CdCl2-type cobalt(II) chloride was studied in r²SCAN+U+rVV10, where its lattice parameter a equals 3.555 Å and its lattice parameter c equals 17.177 Å. Experiment gives it a = 3.544 Å (CdCl2 type).
the strontium calcium tungsten oxide Sr2CaWO6 (No. 14) was studied in r²SCAN, where its volume per atom equals 13.8 Å³/atom. When it is measured, the volume is 13.84 Å³/atom (293 K, diffraction).
TbMnO3 (Pnma) was studied in PBE+U (remark: the highest polar mode's), where its frequency of the q = 0 transverse optical mode equals 547 1/cm.
Within BLYP, cubic ruthenium diselenide is found to have a volume per atom of 19.2 Å³/atom. Experiment gives it a volume of 17.41 Å³/atom (diffraction).
Within HSE, orthorhombic silver sulphate is found to have an E_form of -0.95 eV atom⁻¹. When it is measured, the formation enthalpy is -716 kJ/mol, or -1.06 eV/atom (298.15 K, evaluated thermochemical table).
Within r²SCAN+rVV10, chalcostibite copper antimony disulfide (No. 62) is found to have a volume per atom of 20.5 Å³/atom. Experiment gives it a volume of 20.69 Å³/atom (diffraction).
CeRu2Si2 (I4/mmm) was studied in HSEsol, where its bulk elastic modulus equals 141 GPa.
tetragonal lead(II,IV) oxide was studied in r²SCAN, where its lattice parameter a equals 8.902 Å and its lattice parameter c equals 6.631 Å. In experiments on Pb3O4 (P42/mbc), a = 8.815, c = 6.563 Å (tetragonal).
perovskite potassium cobalt fluoride (No. 221) was studied in optB88-vdW, where its spin moment of cobalt equals 2.48 μB. Experimentally, KCoF3 (Pm-3m) has an ordered moment of 3.3 μB (perovskite, for Co).
Within revPBE, the potassium copper niobium sulfide K2CuNbS4 (No. 70) is found to have a calculated direct gap E_g^dir of 2.18 eV.
full-Heusler Cu2MnIn was studied in vdW-DF-cx, where its E_form equals 0.08 eV atom⁻¹.
Cs3As (cesium arsenide) (No. 185) was studied in r²SCANh, where its E_form equals -0.42 eV atom⁻¹.
PrRu4P12 (Im-3) was studied in r²SCAN, where its E_form equals -0.74 eV atom⁻¹.
Within vdW-DF2, Bi6Cu3S10I (No. 62) (remark: it relaxed far from the starting structure) is found to have a volume per atom of 28.1 Å³/atom. In the lab, it shows a volume of 23.98 Å³/atom (296 K, diffraction).
Within r²SCAN, B4C (boron carbide) (No. 8) is found to have an E_form of -0.12 eV atom⁻¹. Experiment gives B4C (R-3m) a formation enthalpy of -71.55 kJ/mol (298 K).
cubic potassium zinc fluoride was studied in r²SCAN+D3, where its lattice parameter a equals 4.031 Å. Experiment gives it a = 4.055 Å (cubic perovskite, X-ray diffraction).